Simulation summary

With HSE12, we obtain for VFeP in P6_3/mmc, No. 194 (remark: without LO-TO splitting) a highest optical phonon frequency at Γ of 415 cm⁻¹.
Calculations on ordered LaAl0.5Ga0.5 in Amm2, No. 38 (keeping the La2AlSi lattice) with HSE06 (remark: without LO-TO splitting) yield a highest optical phonon frequency at Γ of 295 cm⁻¹.
With PBEsol, we obtain for InNbO4 in Pnc2 (-1.2% biaxial strain in the (001) plane) (remark: without LO-TO splitting) a highest optical phonon frequency at Γ of 829 cm⁻¹. Measurements on unstrained InNbO4 (P2/c) find a highest zone-centre phonon of 817 cm⁻¹ (powder, Raman spectroscopy).
With HSE06, we obtain for PtGe2 in Pnnm, No. 58 (remark: without LO-TO splitting) a highest optical phonon frequency at Γ of 259 cm⁻¹.
Calculations on LaLuScAg3 in I4/mmm with MACE-MPA-0 (machine-learned potential) (remark: without LO-TO splitting) yield a highest optical phonon frequency at Γ of 162 cm⁻¹.
With PBEsol, we obtain for CdSn2O5 in Cmcm, No. 63 (remark: without LO-TO splitting) a highest optical phonon frequency at Γ of 717 cm⁻¹.
Calculations on MgLa2SnO6 in R-3, No. 148 with SOGGA (remark: without LO-TO splitting) yield a highest optical phonon frequency at Γ of 671 cm⁻¹. In experiments on MgLa2SnO6 (P21/c), the highest zone-centre phonon is 668.6 cm⁻¹ (powder, Raman).
Calculations on Sr2NbO4 in I4/mmm (+1% uniaxial strain along [110]) with HSE06 (remark: without LO-TO splitting) yield a highest optical phonon frequency at Γ of 606 cm⁻¹.
Calculations on Ga2In2BN5 in Imm2, No. 44 with PBEsol (remark: without LO-TO splitting) yield a highest optical phonon frequency at Γ of 858 cm⁻¹.
Calculations on ScInO2 in P6_3/mmc, No. 194 with PBEsol (remark: without LO-TO splitting) yield a highest optical phonon frequency at Γ of 560 cm⁻¹.
Calculations on TiMnCoSn in F-43m with r2SCAN (remark: without LO-TO splitting) yield a highest optical phonon frequency at Γ of 275 cm⁻¹.
With PBEsol, we obtain for C15 NbCo2 in Fd-3m (remark: without LO-TO splitting) a highest optical phonon frequency at Γ of 367 cm⁻¹.
With SOGGA11, we obtain for ordered Al0.5In0.5N in P-4m2, No. 115 (remark: without LO-TO splitting) a highest optical phonon frequency at Γ of 622 cm⁻¹.
With r2SCAN, we obtain for Ba2TiSnO6 in Fm-3m, No. 225 (under 3 GPa pressure) (remark: without LO-TO splitting) a highest optical phonon frequency at Γ of 778 cm⁻¹.
With r2SCAN, we obtain for TiVGe in I4/mmm (+0.5% uniaxial strain along [100]) (remark: without LO-TO splitting) a highest optical phonon frequency at Γ of 322 cm⁻¹.
Calculations on ZrTiPd in P4/nmm, No. 129 with PBEsol (remark: without LO-TO splitting) yield a highest optical phonon frequency at Γ of 294 cm⁻¹.
Calculations on FeB-type TiSi in Pnma (+1.12% shear strain between [100] and [010]) with CHGNet 0.3.0 (machine-learned potential) (remark: without LO-TO splitting) yield a highest optical phonon frequency at Γ of 362 cm⁻¹.
With HSE06, we obtain for FeNi3Al4 in P4/mmm, No. 123 (remark: without LO-TO splitting) a highest optical phonon frequency at Γ of 438 cm⁻¹.
With r²SCAN+D3(BJ), we obtain for gamma-GaSe in R3m (+2% uniaxial strain along [1-100]) (remark: without LO-TO splitting) a highest optical phonon frequency at Γ of 307 cm⁻¹. In the lab, unstrained GaSe (γ, R3m) shows a highest zone-centre phonon of 307.4 cm⁻¹ (single crystal, 298 K, A1 mode, Raman scattering).
Calculations on Ca2Zn2SiGe in P-6m2 with HSE12+SOC (remark: without LO-TO splitting) yield a highest optical phonon frequency at Γ of 313 cm⁻¹.
With PBEsol, we obtain for Zr5TaC2N4 in P-6m2, No. 187 (remark: without LO-TO splitting) a highest optical phonon frequency at Γ of 691 cm⁻¹.
Calculations on PbSi4GeC4 in Cm, No. 8 with r2SCAN (remark: without LO-TO splitting) yield a highest optical phonon frequency at Γ of 869 cm⁻¹.
With r2SCAN, we obtain for CuAgIn2Se2Te2 in P1, No. 1 ([010]–[100] shear strain: +1.5%) (remark: without LO-TO splitting) a highest optical phonon frequency at Γ of 199 cm⁻¹.
Calculations on Zr3Pt in Pm-3n, No. 223 with HSE03 (remark: without LO-TO splitting) yield a highest optical phonon frequency at Γ of 234 cm⁻¹.